formula & space group & theory & remark & formation energy [eV per atom] & lab value \\
\hline
monoclinic PtPdNi$_2$Ge$_4$ & No. 6 & r2SCAN & - & -0.4 & - \\
Ag4HgGe2S7 & Cc & HSE06 & - & -0.3 & - \\
cubic Ti$_6$Al$_2$C & No. 225 & HSE06 & doubtful: it includes the strain energy of another functional's geometry & -0.5 & - \\
rhombohedral ScHf$_2$Zr$_4$ & No. 166 & PET-OMAD-S (machine-learned potential) & - & 0.0 & - \\
monoclinic Ga$_2$PAs & No. 11 & r²SCAN+SOC & doubtful: it includes the strain energy of another functional's geometry & -0.3 & - \\
Sn5SSe4 & C2/m & PET-MAD-S 1.6 (machine-learned potential) & - & -0.4 & - \\
LaPtGe3 & P2/m & OFR2 & doubtful: it includes the strain energy of another functional's geometry & -0.7 & - \\
monoclinic Ni$_3$PtSi$_4$ & No. 6 & PET-OMat-S (machine-learned potential) & - & -0.5 & - \\
monoclinic IrCu & No. 12 & PBEsol & - & 0.2 & - \\
monoclinic BaCa$_4$Te$_2$Se$_3$ & No. 8 & r2SCAN & - & -2.1 & - \\
orthorhombic TiV$_3$N$_2$ & No. 74 & PET-OMAD-S (machine-learned potential) & - & -1.2 & - \\
orthorhombic tin(II) telluride (SnTe) & No. 62 & r2SCAN & doubtful: it includes the strain energy of another functional's geometry & -0.3 & SnTe (Fm-3m): formation enthalpy -60.6 kJ/mol (give or take 0.043, at 298 K, by mass spectrometry of the vapour) \\
monoclinic ZnIn$_2$Se$_3$S & No. 8 & HSE06 & - & -0.7 & - \\
hexagonal Zr$_4$SnC$_2$Sb & No. 187 & MS0 & doubtful: it includes the strain energy of another functional's geometry & -0.9 & - \\
trigonal CaMg$_5$Se$_6$ & No. 157 & MS1 & - & -1.4 & - \\
Sr3Ca2Al5Sn & P-6m2 & PET-OMat-S (machine-learned potential) & - & -0.3 & - \\
tetragonal GaAl$_2$P$_2$Sb & No. 119 & HSE06 & doubtful: it includes the strain energy of another functional's geometry & -0.4 & - \\
monoclinic Sc$_3$Cd$_2$InO$_8$ & No. 8 & r²SCAN+D3(BJ) & - & -2.7 & - \\
orthorhombic Hf$_5$ScAu$_8$ & No. 38 & r2SCAN & - & -0.6 & - \\
PdSn & P63/mmc & PBEsol & - & -0.5 & - \\
Cu2SiSe3 & Cmc21 & r²SCAN+D4 & doubtful: it includes the strain energy of another functional's geometry & -0.3 & - \\
NbSn2PtTe4Se4 & P2/m & SCAN & doubtful: it includes the strain energy of another functional's geometry & -0.3 & - \\
tetragonal W$_2$IrRh & No. 139 & PBEsol & - & -0.3 & - \\
hexagonal Fe$_3$In & No. 194 & SOGGA & doubtful: it includes the strain energy of another functional's geometry & 0.1 & - \\